Computed values

OFR2 gives the (100) surface of Zn3SSeTe (Imm2) (10.1 Å film) an ionization energy of 5.31 eV.

r²SCAN predicts that a (110)-oriented surface of MnRh$_2$Al$_3$ (P4/mmm, tetragonal) (8.3-Å-thick slab) (remark: doubtful) has a surface energy of 1.92 J/m².

WC predicts that a (100)-oriented surface of ordered GaP$_{0.2}$As$_{0.8}$ (I-4m2, tetragonal) (6.0-Å-thick slab) (remark: doubtful: it includes the strain energy of another functional's geometry) has a surface energy of 0.76 J/m².

r²SCAN predicts that the (110) surface of MgRuGa (I4mm) (9.0 Å film) has a surface energy of 1.56 J/m².

r²SCAN predicts that TiNb3CN3 (R3m) has a theoretical band gap of 0.00 eV.

r²SCAN gives Pd6SnSb2 (P-62m) a lattice constant a of 7.473 Å, a lattice constant c of 3.196 Å, a density of 10.75 g/cm³, a mean distance to the nearest neighbour of 2.695 Å and a shortest distance between two atoms of 2.644 Å.

LDA gives a (110)-oriented surface of Rb$_2$TeSe$_2$ (Cmc2$_1$, orthorhombic) (19.0-Å-thick slab) an electron affinity of 2.97 eV.

HSE06 gives TiCuAl (P-6m2, hexagonal) a theoretical band gap of 0.00 eV.

GGA-PBEsol predicts that In$_2$BiSe (Fddd, orthorhombic) has a volume of 27.2 Å³ per atom.

GGA-PBEsol gives tungsten incorporated on the niobium sublattice in Ti$_2$NbAl$_3$ (P-3m1, trigonal) (substitution level 1/6) a substitution energy of 0.26 eV.

r²SCAN gives a neutral P-on-Ru antisite in YbRu2P2 (I4/mmm) (25-atom cell, from the pure elements) (remark: doubtful) a formation energy of 3.40 eV.

vdW-DF gives a neutral hydrogen interstitial in Nb$_4$Mn$_3$Fe (Pmmm, orthorhombic) (vs. pure elements, 32 atoms/cell) (remark: doubtful: it includes the strain energy of another functional's geometry) a formation energy of 0.33 eV.

As measured, Zr2Ga (I4/mcm) has a formation enthalpy of -160.2 kJ/mol (powder, high-temperature direct synthesis calorimetry). HSE06 gives Zr$_2$Ga (P6$_3$/mmc, hexagonal) (remark: doubtful: it includes the strain energy of another functional's geometry) a formation energy of -0.49 eV per atom.

DD-r2SCANH predicts that cadmium incorporated on the thallium sublattice in Na$_2$TlInS$_4$ (P2/m, monoclinic) (substitution level 1/4) has a net spin moment of the cell of 1 μB and a largest spin moment on one atom of 0.135 μB.

HSE03 predicts that the (100) surface of RuCo2CuAl4 (I4/mmm) (9.8 Å film) has a density of states within about 0.2 eV of the Fermi level of 0.245 states/eV per atom, a spin polarisation near the Fermi level of -0.23 % and a largest spin moment on one atom of 1.641 μB.

OFR2 predicts that a (110)-oriented surface of ZrCoNiZn (F-43m, cubic) (8.5-Å-thick slab) has a work function of 3.97 eV.

HSE06 gives Cd3SSeTe (Cc) a theoretical widest gap near the Fermi level of 1.550 eV and a theoretical gap between filled and empty levels of 1.550 eV.

HSE06 predicts that tantalum incorporated on the niobium sublattice (site 3 of 3) in Nb$_3$Si$_5$C$_8$ (P3m1, trigonal) (8.33% Ta substitution) has a density of states within about 0.4 eV of the Fermi level of 0.242 states/eV per atom.

r²SCAN gives a (010)-oriented surface of VMo$_4$ (C2/m, monoclinic) (4.4-Å-thick slab) a density of states within about 0.2 eV of the Fermi level of 1.133 states/eV per atom.

SevenNet-l3i5 (machine-learned potential) predicts that Zn$_3$TeSe$_2$ (I2$_1$2$_1$2$_1$, orthorhombic) has a volume of 23.2 Å³ per atom.

HSE06 predicts that Cd2Hg2STe3 (Cm) (remark: doubtful: it includes the strain energy of another functional's geometry) has a formation energy of -0.42 eV per atom.

r2SCAN+rVV10 gives titanium incorporated on the vanadium sublattice in VTaO$_4$ (I-4m2, tetragonal) (substitution level 1/5) a substitution energy of -1.89 eV.

r²SCAN gives a neutral Al vacancy (12-fold site) in CaMn4Al8 (Immm) (26-atom cell) a density of states within about 0.4 eV of the Fermi level of 0.576 states/eV per atom, a spin polarisation near the Fermi level of -33.83 %, a net spin moment of the cell of 21.48 μB and a largest spin moment on one atom of 3.081 μB.

GGA-PBEsol predicts that PrZnSbO (P4/nmm, tetragonal) has a volume of 19.7 Å³ per atom.

GGA-PBEsol gives ordered Cu$_2$ZnAl$_{1.75}$Ga$_{0.25}$ (Fmm2, orthorhombic) a formation energy of -0.15 eV per atom.

GGA-PBEsol predicts that sulfur incorporated on the phosphorus sublattice in K$_3$InP$_2$ (C2/c, monoclinic) (substitution level 1/8) has a substitution energy of -0.80 eV.

r²SCAN predicts that Sn$_3$Si$_4$C$_3$ (Cm, monoclinic) has a lattice constant a of 6.327 Å, a lattice constant b of 3.653 Å and a lattice constant c of 15.64 Å.

r2SCAN+D3(BJ) predicts that Ni$_5$SiSe$_2$ (I4/mmm, tetragonal) has a formation energy of -0.43 eV per atom.

PBEsol+D3(BJ) gives gallium incorporated on the zinc sublattice in Mg$_2$ZnSb$_2$ (P3m1, trigonal) (substitution level 1/9) (remark: doubtful: it includes the strain energy of another functional's geometry) a substitution energy of 0.12 eV.

GGA-PBEsol predicts that a (110)-oriented surface of Rh$_4$Co (I4/m, tetragonal) (12.5-Å-thick slab) has a work function of 4.78 eV.

r2SCAN+SOC predicts that the (001) surface of ScPdGa (Pnma) (11.2 Å film) has a surface energy of 1.89 J/m².

r2SCAN+D3(BJ) predicts that Pd5SnTeSe (Cmmm) has a mean distance from Se to its 4 nearest neighbours of 2.501 Å.